Calculated properties

crystal, space group, case, functional, remark, result, expt.
Fe₂CoNiB₄, "Amm2, #38", "+1% biaxial strain in the (010) plane, other dimensions held", PBEsol, doubtful, strain energy per atom 3.460 meV/atom, -
InWN₃, "Pmc2₁, #26", -, PBEsol, doubtful, b 6.079 Å, -
CrHfF₆, "I4/mmm, #139", spins alternating (110) planes, PBEsol, -, volume 16.9 A^3/atom, -
NiCr₂SnO₆, "R3, #146", "+1.5% biaxial strain in the (11-20) plane, other dimensions held", PBEsol+DMFT, -, largest local d moment surviving at long times in the paramagnet 2.944 Bohr magnetons; maximum instantaneous local moment of a d shell 3.075 Bohr magnetons, -
FeCoPt4, P21/m, -, PET-OMat-S (machine-learned potential), -, E_f -0.13 eV/atom, -
HfTiNbSn, P4mm, -1.6% biaxial strain in the (001) plane, TASK, -, electronic density of states near the Fermi level (within about 0.2 eV) 0.571 states/eV per atom; average v_F 4.452 10⁵ m/s, -
Ga₂Al₂NAs₃, "P3m1, #156", -, HISS, -, calculated bandgap 0.27 eV, -
AgPd₂Zn, "Fm3̄m, #225", started as Fm-3m, PET-MAD-S 1.6 (machine-learned potential), -, Voigt–Reuss–Hill shear modulus 25.13 GPa; isotropic Young's modulus in the Voigt–Reuss–Hill (VRH) scheme 70.81 GPa; elastic stiffness coefficient c11 138.2 GPa; elastic stiffness coefficient c12 125.4 GPa; elastic stiffness coefficient c44 56.63 GPa; polycrystalline Poisson's ratio ν (Hill average) 0.409, -
C₂₀H₁₀Cl₈O₄, "P1̄, #2", -, LDA, -, volume 11.8 A^3/atom, -
Y₃Ni₂MnAl₃, "P6̄2m, #189", spins 120° spiral, LDA, doubtful, energy difference ΔE with respect to the FM-initialised solution -15.37 meV per Mn atom, -
AgScS₂, "P3m1, #156", -, r2SCAN, -, E_f -1.45 eV/atom, -
TaNb₂Mo₃, "I4/mmm, #139", I4/mmm order with 67% unlike pairs, PET-OMat-S (machine-learned potential), -, Voigt–Reuss–Hill shear modulus 56.52 GPa; isotropic Young's modulus in the Voigt–Reuss–Hill (VRH) scheme 155.9 GPa; highest phonon frequency at q = 0 for the cell used in the calculation 244.5 cm^-1; total-energy difference E − E(ordered P4/mmm) 0.927 meV/atom; polycrystalline Poisson's ratio ν (Hill average) 0.379; longitudinal sound velocity v_l (polycrystalline) 5.207 km s⁻¹, -
ordered W₀.₅Mo₂.₅Al, "P4̄m2, #115", -, r2SCAN+D3(BJ), -, electronic density of states near the Fermi level (within about 0.2 eV) 0.439 states/eV per atom, -
ordered Sn₂ZnS₁.₅Se₁.₅, "C2/m, #12", at 6 GPa, r2SCAN, -, electronic density of states near the Fermi level (within about 0.4 eV) 0.136 states/eV per atom, -
FeIn₂S₄, "I4̄, #82", -, HSE06, -, maximum local spin moment 3.557 Bohr magnetons, -
SnPtS₂Te₂, "Imm2, #44", -1% uniaxial strain along [010], r2SCAN, -, "electronic density of states near the Fermi level (within about 0.4 eV) 0.172 states/eV per atom; strain energy per atom 0.423 meV/atom; uniaxial stress (+ tensile, − compressive) -0.522 GPa", -
ordered BiSe₁.₇₅S₀.₂₅, "Cm, #8", -1.6% uniaxial strain along [010], PET-OMAD-S+D3(BJ) (machine-learned potential), -, volume 24.4 A^3/atom, -
Os₂PO₅, "I4₁/amd, #141", -1% uniaxial strain along [001], r2SCAN, -, unit-cell edge length a 5.441 Å; cell parameter along the c axis 12.64 Å; crystal density 8.723 g/cm^3; mean NN distance 1.738 Å; smallest first-neighbour distance of phosphorus 1.531 Å; longest P bond length in the first coordination shell 1.531 Å, -
PbHgTe₂, "C2/m, #12", -2.4% biaxial strain in the (010) plane, r2SCAN, -, longest Te bond length in the first coordination shell 3.423 Å; strain perpendicular to the (010) plane 4.033 %, -
Ce2O2S, P-3m1, +3% biaxial strain in the (0001) plane, PBEsol, -, calculated bandgap 0.00 eV, -
ordered CuScSe₁.₇₅S₀.₂₅, "Imm2, #44", -, AK13, doubtful, electron band mass 1.57 m₀, -
Sc2TaCo, Imm2, +1% biaxial strain in the (010) plane, r2SCAN+rVV10, -, electronic density of states near the Fermi level (within about 0.2 eV) 0.705 states/eV per atom; average v_F 3.128 10⁵ m/s; strain energy per atom 2.594 meV/atom; mean in-plane stress σ_∥ (positive = tensile) 2.399 GPa, -
Ge₆S₃Se₂Te, "Cm, #8", -2.4% biaxial strain in the (001) plane, HSE06, doubtful: the gap is so narrow that the bands may be crossed or inverted, calculated direct band gap 0.437 eV, -
Pb₃Ge₃Si₂, "R3m, #160", -, r2SCAN, -, E_f 0.25 eV/atom, -
pyrochlore Sc₂Si₂O₇, "Fd3̄m, #227", +4.5% shear strain between [001] and [110], SCAN, -, calculated direct band gap 4.346 eV, -
TaNb3B4, Pm-3m, -1.6% uniaxial strain along [110], PET-MAD-S 1.6 (machine-learned potential), -, "strain energy per atom 3.049 meV/atom; uniaxial stress (+ tensile, − compressive) -5.083 GPa", -
ScZrTaO6, P-31c, -, r2SCAN, -, crystal density 6.242 g/cm^3; mean NN distance 2.025 Å; unit-cell edge length a 5.302 Å; cell parameter along the c axis 9.028 Å; ⟨d⟩ from the Zr site to its 6 NNs 2.099 Å, -
WPd7, I4/mmm, at 6 GPa, r2SCAN, -, relative volume variation -2.663 %, -
KSbF₆, "Fm3̄m, #225", -, PBEsol, -, mean high-frequency relative permittivity 1.663; directionally averaged long-wavelength refractive index 1.290; refractive index difference n_e − n_o 0.000, -
C₂H₁₀N₂O₅, "P2₁2₁2, #18", +0.8% biaxial strain in the (100) plane, HSE06+D3, -, volume 8.0 A^3/atom, unstrained C2H10N2O5 (P21212): volume 8.30 Å³/atom (diffraction)
In₇P₅As₂, "I4̄m2, #119", -, SCAN+rVV10, -, electron band mass 0.04 m₀, -
SrHOCl, "C2/m, #12", -, HSE06, -, E_f -2.24 eV/atom, -